## BaInSi2Ge (space group Imm2), keeping the BaInGa2Ge lattice
PBEsol results
density of states N(E) averaged over approximately EF ± 0.2 eV: 0.486 states/eV per atom
Drude plasma energy ħω_p averaged over directions: 4.286 eV
mean ρ0 × λ over crystal directions: 16.45 10⁻¹⁶ Ω m²

## YRhInGa4 (space group P4/mmm)
HSE03+SOC results
remark: doubtful: differences from other cells or methods may come from unequal k-meshes, smearings or other settings
density of states N(E) averaged over approximately EF ± 0.2 eV: 0.269 states/eV per atom

## bcc Ta
PBEsol results
density of states N(E) averaged over approximately EF ± 0.2 eV: 1.330 states/eV per atom
Fermi-surface average of vF: 6.058 10⁵ m/s
Drude plasma energy ħω_p averaged over directions: 9.076 eV
mean ρ0 × λ over crystal directions: 4.138 10⁻¹⁶ Ω m²
experimental value: plasma energy 7.2 eV (295 K, Drude fit)

## ordered ZrS0.5Se0.5Te (space group P3m1)
LAK results
density of states N(E) averaged over approximately EF ± 0.2 eV: 0.444 states/eV per atom

## V3Ni2 (space group I4/mmm), uniaxial [001] strain of -1%
LDA results
density of states N(E) averaged over approximately EF ± 0.2 eV: 0.954 states/eV per atom

## PdNiSn4 (space group P4/mmm), pressurized to 4 GPa
PBEsol results
density of states N(E) averaged over approximately EF ± 0.2 eV: 0.416 states/eV per atom

## GaB2 (space group P6/mmm)
PBEsol results
density of states N(E) averaged over approximately EF ± 0.2 eV: 0.157 states/eV per atom
Fermi-surface average of vF: 15.79 10⁵ m/s

## Li3ScAs2 (space group P-3m1)
PBEsol+U results
density of states N(E) averaged over approximately EF ± 0.2 eV: 0.066 states/eV per atom